Simulation summary

CaCdAsH in No. 186, on the lattice of CaCdPH
functional: B3PW91
calculated smallest direct gap: 2.712 eV

Pt5Zn in No. 65
functional: MACE-MPA-0 (machine-learned potential)
bulk modulus: 225 GPa

InAl2P3 in No. 44
functional: HSE
calculated smallest direct gap: 2.351 eV

CoIrAg in No. 107
functional: HSE
magnetic moment: 1.02 μB per atom

WCu in No. 59
functional: GGA-PBEsol
density of states within about 0.2 eV of the Fermi level: 0.443 states/eV per atom
mean Fermi velocity: 5.150 10⁵ m/s
Drude plasma energy (mean over directions): 5.366 eV
resistivity times mean free path, ρλ (mean over directions): 10.46 10⁻¹⁶ Ω m²

Mg2ZnC3N6 in No. 12, at 4 GPa
functional: r²SCAN
static dielectric constant: 9.7

SnTiO3 in No. 11, -2.4% biaxial strain in the (010) plane
functional: HSE
calculated band gap: 2.97 eV
measured: unstrained SnTiO3 (R-3): band gap = 1.82 eV (powder, diffuse reflectance)

Ti4IrZn in No. 123
functional: HSE
calculated band gap: 0.00 eV

AlBN2 in No. 31
functional: HSE
calculated band gap: 5.66 eV

In5GaAs2Sb4 in No. 5
functional: GAM
formation energy: -0.08 eV per atom

RbK4AuAs2 in No. 166
functional: MS1
formation energy: -0.47 eV per atom

ordered Si0.5Ge0.5Cl2 in No. 31, +1% biaxial strain in the (100) plane
functional: HSE06+D3
remark: without LO-TO splitting
highest zone-center phonon: 613 cm⁻¹

B3PAsSb in No. 156, at 8 GPa
functional: r²SCAN
lattice constant a: 3.379 Å
lattice constant c: 8.316 Å
density: 5.253 g/cm³
mean distance to the nearest neighbour: 2.013 Å
shortest distance from B to its first shell of neighbours: 1.896 Å
longest distance from B to its first shell of neighbours: 2.238 Å

chalcopyrite CuInSe2 in I-42d, -0.8% uniaxial strain along [110]
functional: r2SCAN0
calculated band gap: 1.60 eV
measured: unstrained CuInSe2 (chalcopyrite, I-42d): band gap = 1.04 eV (single crystal, 300 K, spectroscopic ellipsometry)

Si3Ge2Sn in No. 119, +1.2% uniaxial strain along [001]
functional: HSE
calculated band gap: 0.80 eV

Y2Ni2Te in P-6m2, +2% biaxial strain in the (0001) plane
functional: GGA-PBEsol
density of states within about 0.2 eV of the Fermi level: 1.188 states/eV per atom
energy relative to the unstrained cell: 6.201 meV/atom
mean in-plane stress, positive in tension: 2.478 GPa

RbK4AgSb2 in No. 166
functional: vdW-DF3-opt1
hole mass (harmonic mean over directions): 0.811 m_e

Ag2IrNiCu2Al2 in No. 115
functional: GGA-PBEsol
formation energy: -0.15 eV per atom

NaBaNb2O6 in No. 123
functional: SevenNet-0 (machine-learned potential)
volume: 13.6 Å³ per atom

Y3SbSe2 in Immm
functional: r2SCAN+D3(BJ)
formation energy: -1.86 eV per atom

Au3Ag4 in No. 71, +3.6% uniaxial strain along [010]
functional: HSE
volume: 17.7 Å³ per atom

Bi2InTe4Cl in C2/m
functional: PET-MAD-S 1.6 (machine-learned potential)
bulk modulus: 24 GPa

orthorhombic perovskite BaTiO3, +3.38% shear strain between [100] and [001]
functional: r²SCAN
mean distance to the nearest neighbour: 2.046 Å
shortest distance from Ba to its first shell of neighbours: 2.766 Å
longest distance from Ba to its first shell of neighbours: 2.984 Å

Cs2LiInCl6 in No. 225
functional: GGA-PBEsol
remark: without LO-TO splitting
highest zone-center phonon: 278 cm⁻¹
measured: Cs2LiInCl6 (R-3m): highest zone-centre phonon = 321 cm⁻¹ (powder, Raman)

Li3Tl in Fm-3m, at 3 GPa
functional: GGA-PBEsol
volume: 16.2 Å³ per atom
measured: Li3Tl (Fm-3m) at ambient pressure: volume = 18.55 Å³/atom (diffraction)

Er2SbO2 in I4/mmm, on the lattice of La2SbO2
functional: SevenNet-l3i5 (machine-learned potential)
lowest optical phonon at the zone centre (negative if imaginary): 23.98 cm⁻¹

IrCuAl2 in P-6m2
functional: LDA
formation energy: -0.36 eV per atom

Au4BC in No. 123
functional: PET-OMat-S (machine-learned potential)
lowest optical phonon at the zone centre (negative if imaginary): -218.2 cm⁻¹

CdAs2 in No. 98, -2.25% uniaxial strain along [110]
functional: HSE
mean transverse strain: 0.421 %

VRh in No. 65, +4.5% biaxial strain in the (100) plane
functional: PBEsol+SOC
density of states within about 0.2 eV of the Fermi level: 0.846 states/eV per atom
mean Fermi velocity: 2.363 10⁵ m/s

YAgS2 in No. 5
functional: PET-OMat-S+D3(BJ) (machine-learned potential)
remark: without LO-TO splitting
highest zone-center phonon: 293 cm⁻¹

Al3P2As in Imm2
functional: r²SCAN
longest distance from Al to its first shell of neighbours: 2.452 Å